First-principles data

According to PBE0, epsilon-FeSi (space group P213) has a calculated widest gap near the Fermi level of 2.275 eV and a calculated gap between filled and empty levels of 2.275 eV. Experiment gives it a band gap of 0.07 eV (cubic B20, single crystal, 10 K, infrared reflectivity with Kramers-Kronig analysis).